DFT results

With PBEsol, we obtain for LaZr2Ga2 in Fmmm, orthorhombic a lattice constant a of 6.031 Å, a lattice constant b of 6.026 Å, a lattice constant c of 12.55 Å, a density of 6.708 g/cm³, a mean distance to the nearest neighbour of 2.798 Å and a mean distance from Zr to its 8 nearest neighbours of 2.928 Å. With LDA+U, we obtain for BeZn2Te3 in P3m1, trigonal (under 1.5 GPa) (remark: without LO-TO splitting) a highest zone-center phonon frequency of 489 cm⁻¹. With PBEsol, we obtain for CdAgCl3 in P-31m, trigonal an elastic constant C33 of 22.07 GPa, an elastic constant C44 of 1.80 GPa and a Poisson's ratio (Hill average) of 0.387. With r2SCAN, we obtain for MgCu2In2S5 in Cm (+4.5% biaxial strain in the (010) plane, other dimensions held) (remark: without LO-TO splitting) a highest zone-center phonon frequency of 332 cm⁻¹. With HSE12s, we obtain for MoIr5 in Cmmm, orthorhombic (under 12 GPa) a theoretical band gap of 0.00 eV. With DD-r2SCANH, we obtain for ordered Ga0.2Al0.8N in I4/m, tetragonal (under 16 GPa) a theoretical smallest direct gap of 6.517 eV. With r2SCAN, we obtain for LaScInN3 in Imm2, orthorhombic a mean electron effective mass of 0.25 electron masses. With HSE06, we obtain for Sr2Au in Pnnm, orthorhombic (under biaxial strain of -1.2% in the (010) plane) a volume of 42.1 Å³ per atom. With evGW0@r2SCAN, we obtain for RbKZnO2 in I4mm, tetragonal a theoretical smallest direct gap of 4.509 eV. Calculations on HfNb in Cmmm with PBEsol yield a density of states within about 0.2 eV of the Fermi level of 1.601 states/eV per atom, a mean Fermi velocity of 4.270 10⁵ m/s, a shear modulus (Hill average) of 35.65 GPa, a Young's modulus (Hill average) of 98.68 GPa, a Poisson's ratio (Hill average) of 0.384 and a longitudinal speed of sound in a polycrystal of 4.013 km/s. Calculations on zinc silicate-III in Pnma, orthorhombic (under biaxial strain of -1% in the (010) plane) with rigid-ion Morse (force field) yield an energy relative to the unstrained cell of 0.848 meV/atom and a mean in-plane stress, positive in tension of -1.093 GPa. Calculations on VCuNi in P-6m2, hexagonal with HISS (remark: without LO-TO splitting) yield a highest zone-center phonon frequency of 292 cm⁻¹. Calculations on ScZrIr2 in P4/mmm, tetragonal with LDA yield a formation energy of -0.93 eV per atom. Calculations on SrSn2Se3 in P-3m1, trigonal with PET-OMAD-S (machine-learned potential) yield an elastic constant C44 of 43.04 GPa, a Poisson's ratio (Hill average) of 0.273, a longitudinal speed of sound in a polycrystal of 3.843 km/s, a transverse speed of sound in a polycrystal of 2.146 km/s and an elastic Debye temperature of 234.8 K. Calculations on Pt3Rh in Pm-3m, cubic with r2SCAN+SOC yield a formation energy of -0.02 eV per atom. With r2SCAN, we obtain for NbRuSi in P4/nmm, tetragonal (cell parameters taken from NbCoSi) a mean distance to the nearest neighbour of 2.437 Å and a mean distance from the Ru site to its 12 nearest neighbours of 2.567 Å. With r2SCAN, we obtain for wurtzite indium antimonide ([0001]–[1-100] shear strain: +4.5%) (remark: doubtful: differences from other cells or methods may come from unequal k-meshes, smearings or other settings) a lowest optical phonon at the zone centre (negative if imaginary) of 30.99 cm⁻¹. With LDA, we obtain for BaMn2As2O in P4/mmm, tetragonal a density of states within about 0.4 eV of the Fermi level of 0.663 states/eV per atom and a largest spin moment on one atom of 3.026 μB. Calculations on TiGeAs in I4mm, tetragonal with TM yield a volume of 15.6 Å³ per atom. With AM05, we obtain for KSr2SbO in P4/mmm, tetragonal a volume of 26.5 Å³ per atom. Calculations on ordered In0.25Al0.75Sb in Pmm2, orthorhombic (uniaxially strained by +1.6% along [100], zero transverse strain) with PBEsol (remark: doubtful) yield a static dielectric constant of 14.9. With HSE06, we obtain for In4AlGaN6 in Pm a lowest optical phonon at the zone centre (negative if imaginary) of 82.58 cm⁻¹. With HSE06, we obtain for ordered Cd0.8Zn0.2O in I4, tetragonal a theoretical band gap of 1.05 eV. When Cd0.8Zn0.2O (alloy, Fm-3m) is measured, the optical gap is 2.52 eV (film, Optical gap). Calculations on K3AgC4N4 in R3c with r2SCAN+D3(BJ)-ATM (remark: without LO-TO splitting) yield a highest zone-center phonon frequency of 2156 cm⁻¹.